{"formula": "trirutile zinc tantalate", "xc": "PBE0", "cell parameter a [Å]": 4.742, "c [Å]": 9.192}
{"formula": "Ba₅In₄Te₄S₇", "sg": "Imm2", "xc": "r2SCANh", "calculated minimum direct band gap [eV]": 2.20, "expt.": "band gap = 2.13 eV (optical absorption edge)"}
{"formula": "Bi4GeTe7", "sg": "P-3m1", "xc": "MS2", "formation enthalpy [eV per atom]": -0.18, "expt.": "formation enthalpy = -231.7 kJ/mol, or -0.2001 eV/atom (powder, 298 K, EMF of concentration cells)"}
{"formula": "perovskite terbium scandate", "case": "geometry: r2SCAN", "xc": "PBE0", "remark": "4f levels left out", "calculated bandgap energy [eV]": 7.10, "expt.": "TbScO3 (Pnma): band gap = 5.61 eV (film, ellipsometry)"}
{"formula": "InVO4", "sg": "Cmcm", "xc": "RPBE", "cell parameter a [Å]": 5.837, "unit-cell edge length b [Å]": 8.833, "c [Å]": 6.822, "expt.": "a = 5.765, b = 8.542, c = 6.592 Å (diffraction, on the paper's own axes)"}
{"formula": "HoRh", "sg": "Pm-3m", "xc": "revPBE+D3", "remark": "4f moments left out", "Rh spin magnetic moment m_s [μ_B]": 0.00}
{"formula": "cubic BaF2", "sg": "Fm-3m", "xc": "revPBE", "C33 [GPa]": 80.3, "C44 [GPa]": 20.4, "C66 [GPa]": 20.4, "expt.": "C44 = 25.67 GPa (298 K, ultrasonic pulse superposition)"}
{"formula": "BiO(IO3)", "sg": "Pca21", "xc": "PBE0", "cell parameter a [Å]": 5.672, "unit-cell edge length b [Å]": 11.193, "c [Å]": 5.752, "expt.": "a = 5.658, b = 11.039, c = 5.748 Å (296 K, diffraction, on the paper's own axes)"}
{"formula": "nantokite (copper monochloride)", "xc": "B3LYP", "calculated minimum direct band gap [eV]": 2.57, "expt.": "band gap = 3.3 eV (approximate)"}
{"formula": "RhPb", "sg": "P6/mmm", "xc": "B3LYP", "formation enthalpy [eV per atom]": -0.28, "expt.": "formation enthalpy = -33 kJ/mol (high-temperature direct synthesis calorimetry)"}
{"formula": "C15 NbCo₂", "sg": "Fd-3m", "xc": "DFT-r2SCAN", "cell volume per atom [Å³ per atom]": 13.0, "expt.": "volume = 12.95 Å³/atom (diffraction)"}
{"formula": "strontiofluorite (strontium difluoride)", "xc": "HSE06+D3", "formation enthalpy [eV per atom]": -4.17, "expt.": "formation enthalpy = -1216 kJ/mol (298 K)"}